Calculated properties

formula, space group, experiment, functional, result
tetragonal SrK2SiO4, "I-42m, no. 121", -, GW (G0W0 from r2SCAN), theoretical smallest direct gap 5.926 eV
tetragonal Mo2NbTa3, "P4/mmm, no. 123", -, DFT-PBEsol, density of states within about 0.2 eV of the Fermi level 0.931 states/eV per atom; shear modulus (Hill average) 64.80 GPa; Young's modulus (Hill average) 177.3 GPa; elastic constant C11 347.9 GPa; elastic constant C12 163.7 GPa; elastic constant C13 166.9 GPa
tetragonal Sn3AgSr, "I4mm, no. 107", -, WC, density of states within about 0.2 eV of the Fermi level 0.309 states/eV per atom
cubic BiRhHf, "F-43m, no. 216", -, B3PW91, theoretical band gap 1.13 eV
orthorhombic MoW2TaAs4, "Pmm2, no. 25", -, SCAN, volume 16.1 Å³ per atom
Ti2ZrZn, P4mm, -, vdW-DF3-opt2, volume 17.5 Å³ per atom
rhombohedral SnCdNa2Cl6, "R3, no. 146", -, vdW-DF2, energy of formation -1.61 eV per atom
LaYS3, Cmcm, LaYS3 (P21/m): band gap = 2.0 eV (at an unstated temperature), LDA (VWN), theoretical smallest direct gap 1.099 eV
cubic MoGe, "P2_13, no. 198", -, HSE12, volume 15.1 Å³ per atom
cubic BaRbAs, "F-43m, no. 216", -, DFT (r2SCAN), density 3.928 g/cm³; mean distance to the nearest neighbour 3.445 Å; lattice constant a 7.955 Å; mean distance from the As site to its 8 nearest neighbours 3.445 Å
trigonal AlGa5P6, "P3m1, no. 156", -, DFT-PBEsol, static permittivity 12.3
hexagonal AgLaSb, "P6_3/mmc, no. 194", -, MACE-MPA-0 (machine-learned potential), lowest optical phonon at the zone centre (negative if imaginary) 15.61 cm⁻¹